Calculated properties

ωB97X gives scheelite-type CaMoO4 (+6.75% shear strain between [110] and [001]) a calculated direct gap E_g,dir of 10.19 eV. In the lab, unstrained CaMoO4 (tetragonal scheelite, I41/a) shows a band gap of 3.79 eV (powder, UV-vis diffuse reflectance).

r2SCAN+D3(BJ) gives PICl6 (P-42_1m, tetragonal) (at 4 GPa) a calculated direct gap E_g,dir of 2.935 eV.

r2SCAN-L gives Rb2KAs (P6_3/mmc, hexagonal) (remark: doubtful: the gap is so narrow that the bands may be crossed or inverted) a calculated direct gap E_g,dir of 0.239 eV.

HSE06 predicts that GeSe2 (I-42d, tetragonal) (-1.5% biaxial strain in the (110) plane) has a calculated direct gap E_g,dir of 2.820 eV, a strain-induced change in total energy of 1.509 meV/atom and an average in-plane stress (tensile positive) of -0.561 GPa. Experiment gives unstrained GeSe2 (P21/c) a band gap of 2.74 eV (at an unstated temperature).

r2SCAN+D3(BJ) predicts that VNbO5 (P4/nmm, tetragonal) (-0.75% uniaxial strain along [100]) has a calculated direct gap E_g,dir of 1.688 eV.

HLE17 gives AgAu3Al4O8 (Imm2, orthorhombic) a calculated direct gap E_g,dir of 1.306 eV.

HSE06 predicts that Cs2CdTe2 (Ibam, orthorhombic) has a calculated direct gap E_g,dir of 2.746 eV.

PBEsol predicts that AlGa4NP4 (P1) (-1.6% biaxial strain in the (001) plane) has a calculated direct gap E_g,dir of 1.678 eV.

DD-r2SCANH gives IF5 (Cmc21) (+1% biaxial strain in the (001) plane) a calculated direct gap E_g,dir of 9.667 eV.

HSE06+D3 gives C14H8Se2 (Pbca, orthorhombic) (at 2 GPa) a calculated direct gap E_g,dir of 3.109 eV and a harmonic mean of the directional hole effective masses of 1.176 m0.

RS-DDH predicts that Ga2Te5 (I4/m, tetragonal) (+1.12% shear strain between [001] and [100]) has a calculated direct gap E_g,dir of 1.523 eV. When Ga2Te5 (I4/m) is measured, the smallest direct gap is 1.36 eV (film, optical absorption corrected for scattering).

r2SCAN+rVV10 predicts that SiBi4Se7 (P-3m1) has a calculated direct gap E_g,dir of 0.581 eV.

HSE06 predicts that HgCd4SSe4 (R3m) (on the lattice of HgZn4SSe4) has a calculated direct gap E_g,dir of 1.323 eV.

LDA gives RbLiSe (P4/nmm) (+1.2% uniaxial strain along [100]) a calculated direct gap E_g,dir of 2.257 eV.

WC predicts that HfSn3O8 (P2, monoclinic) (at 12 GPa) has a calculated direct gap E_g,dir of 2.841 eV.

HSE06+D3(BJ) predicts that C2I4O2Pt2 (C2/c) (-0.75% biaxial strain in the (001) plane) has a calculated direct gap E_g,dir of 2.633 eV.

HSE06 gives Pb2GeO4 (P2_1/c, monoclinic) a calculated direct gap E_g,dir of 3.924 eV.

DD-r2SCANH gives NaScW2O8 (P-3m1, trigonal) a calculated direct gap E_g,dir of 7.364 eV and a median of the energy distribution of optical transitions of 11.51 eV.

r2SCANh gives In2PbS5 (P1, triclinic) (on the lattice of In2SnS5) a calculated direct gap E_g,dir of 1.801 eV.

PBEsol predicts that BaAl2TiO6 (P4/mmm, tetragonal) has a calculated direct gap E_g,dir of 0.914 eV.

r2SCAN0 predicts that SeO2 (P2_12_12_1, orthorhombic) has a calculated direct gap E_g,dir of 5.863 eV.

rev-vdW-DF2 predicts that Sc2S2Se (R-3m, rhombohedral) has a calculated direct gap E_g,dir of 2.131 eV.

rev-vdW-DF2 predicts that InB3N2P2 (Pmm2) (+3% biaxial strain in the (010) plane) (remark: doubtful: the gap is so narrow that the bands may be crossed or inverted) has a calculated direct gap E_g,dir of 0.382 eV.

HSE06 predicts that Rb2KAg3Sb2 (R-3m, rhombohedral) has a calculated direct gap E_g,dir of 1.907 eV and a harmonic mean of the directional hole effective masses of 0.727 m0.

HSE06+D3(BJ) gives TiSn3S8 (P3m1, trigonal) a calculated direct gap E_g,dir of 1.520 eV.

vdW-DF-C09 predicts that Ba2GaO3Br (P4/nmm) has a calculated direct gap E_g,dir of 1.970 eV.

HSE06+D3 gives C6H14Fe2N4O4Se2 (P-1) a calculated direct gap E_g,dir of 2.439 eV and a harmonic mean of the directional hole effective masses of 2.470 m0.

HSE06 predicts that CaLa2O4 (Fd-3m, cubic) (on the lattice of CaY2O4) has a calculated direct gap E_g,dir of 5.151 eV, a G_VRH of 15.62 GPa, a Hill-averaged Young's modulus of 45.59 GPa, a single-crystal elastic constant C11 of 193.2 GPa, a single-crystal elastic constant C12 of 180.4 GPa and a single-crystal elastic constant C44 of 28.07 GPa.

HSE06+D3 gives As2S2Se (R-3m, rhombohedral) a calculated direct gap E_g,dir of 1.460 eV and a harmonic mean of the directional hole effective masses of 0.544 m0.

HSE06 gives Zn4SSePo2 (I-42m, tetragonal) a calculated direct gap E_g,dir of 0.965 eV.

HSE06 predicts that Sr2BiTaO6 (Fm-3m, cubic) has a calculated direct gap E_g,dir of 3.312 eV and a harmonic mean of the directional hole effective masses of 0.340 m0.

HSE06 gives KMg4PAs2 (P4/mmm, tetragonal) (at 3 GPa) a calculated direct gap E_g,dir of 1.660 eV and a harmonic mean of the directional hole effective masses of 0.549 m0.